Calculated properties

formula, symmetry, case, theory, remark, result, experiment
CaPb2SSnTe3, Pm, -, SCAN, doubtful: it includes the strain energy of another functional's geometry, ΔE_f -0.74 eV per atom, -
HfTi2S2Se4, P3m1, on the lattice of HfZr2S2Se4, rev-vdW-DF2, "doubtful: a control may not isolate what it is meant to, or may not be quite as described", VRH shear modulus G 17.65 GPa; E_Hill 40.70 GPa; elastic stiffness coefficient c11 85.68 GPa; elastic stiffness coefficient c12 14.13 GPa; elastic stiffness coefficient c13 2.46 GPa; elastic stiffness coefficient c44 8.70 GPa, -
C10H18, P21/c, at a pressure of 1 GPa, r2SCAN+D3(BJ), -, theoretical band gap 6.70 eV, -
Pb3S2Se2Sn, Pmm2, [100] axis strained uniaxially by +1%, PBEsol, -, "ΔE vs. the undeformed cell 0.425 meV per atom; σ (uniaxial, tension positive) 0.424 GPa", -
PoZn, F-43m, -, r²SCAN, without LO-TO splitting, top zone-centre optical mode 157 cm^-1, -
CoHf3Sb2Sc3, P-62m, -, SG4, -, bulk modulus K 101 GPa, -
K2Na2PoTe, P4/nmm, -, LDA, -, VRH shear modulus G 10.38 GPa; E_Hill 26.67 GPa; elastic stiffness coefficient c11 37.47 GPa; elastic stiffness coefficient c12 9.60 GPa; elastic stiffness coefficient c13 14.96 GPa, -
MoO8V2, Cmm2, -, PBEsol+U, -, theoretical minimum vertical band gap 1.249 eV, -
C6H4F8N2O6, P-1, [100] axis strained uniaxially by -0.5%, r2SCAN+rVV10, -, cell volume per atom 10.1 A^3/atom, "unstrained C6H4F8N2O6 (P-1): volume 11.69 Å³/atom (293 K, diffraction)"
Re2TaTe8W, Imm2, -, r2SCAN+rVV10, -, crystal density 9.314 g/cm³; mean NN distance 2.718 Å; a 3.652 Å; b-axis lattice constant 27.27 Å; cell length c 6.296 Å; average Ta-site bond length (6 nearest neighbors) 2.778 Å, -
GeIn4S10Si, P1, -, PBEsol, -, ΔE_f -0.47 eV per atom, -
Be2Hg5S8Zn, C2, -, MACE-MPA-0 (machine-learned potential), -, bulk modulus K 59 GPa, -
Cl5NiTl2, I4mm, -, HISS, -, theoretical band gap 1.91 eV, -
CrV10, C2/m, -, r2SCAN+rVV10, -, D(E) averaged from about 0.4 eV below to about 0.4 eV above E_F 1.465 states/eV per atom, -
Cu2MnNi5, I4/mmm, at a pressure of 12 GPa, MACE-MPA-0 (machine-learned potential), -, cell volume per atom 10.8 A^3/atom, -
H6LiMnTl2, P-3m1, cell parameters taken from Cs2LiMnH6, HSE06, doubtful, theoretical band gap 1.20 eV, -
Hf2S6V, R-3, at a pressure of 2 GPa, AM05+SOC, -, maximum site-projected spin moment 1.012 μB; maximum absolute m_orb over all atomic sites 0.011 μB, -
Cl2HgO2Pb2, C2/m, -, PBEsol, doubtful, effective mass of electrons 0.54 m_e, -
Pb4ZnSe4Te, Cm, on the lattice of Pb4SnSe4Te, LAK, -, theoretical minimum vertical band gap 1.287 eV, -
Au2V, Cmcm, [100] axis strained uniaxially by -4.5%, PBEsol, -, cell volume per atom 15.7 A^3/atom, unstrained Au2V (Cmcm): volume 15.93 Å³/atom (diffraction)
Ba4Fe, Pm-3m, -, PBEsol, -, ΔE_f 0.36 eV per atom, -
S3Se3SnTi2, P3m1, [1-100] axis strained uniaxially by -1.5%, r2SCAN+rVV10, -, cell volume per atom 21.9 A^3/atom, -
Ni2PdCuSn4, P-3m1, -, r²SCAN, -, elastic stiffness coefficient c33 168.5 GPa; elastic stiffness coefficient c44 72.63 GPa; VRH Poisson's ratio 0.323; polycrystalline longitudinal sound velocity 4.488 km s⁻¹; transverse sound velocity v_t of the polycrystalline aggregate 2.295 km s⁻¹; Debye temperature from elastic constants 291.4 K, -
CrMn6Ti5, Immm, at a pressure of 10 GPa, r²SCAN, -, D(E) averaged from about 0.4 eV below to about 0.4 eV above E_F 0.877 states/eV per atom, -